When monoclinic CaCd2ZnO4 [Cm] is calculated with GGA-PBE, the volume is 15.9 Å³ per atom.

We ran rev-vdW-DF2 on hexagonal zinc germanium dinitride [P-6m2] and found that its volume is 13.1 Å³ per atom. In experiments on ZnGeN2 (Pna21), the volume is 11.40 Å³/atom (diffraction).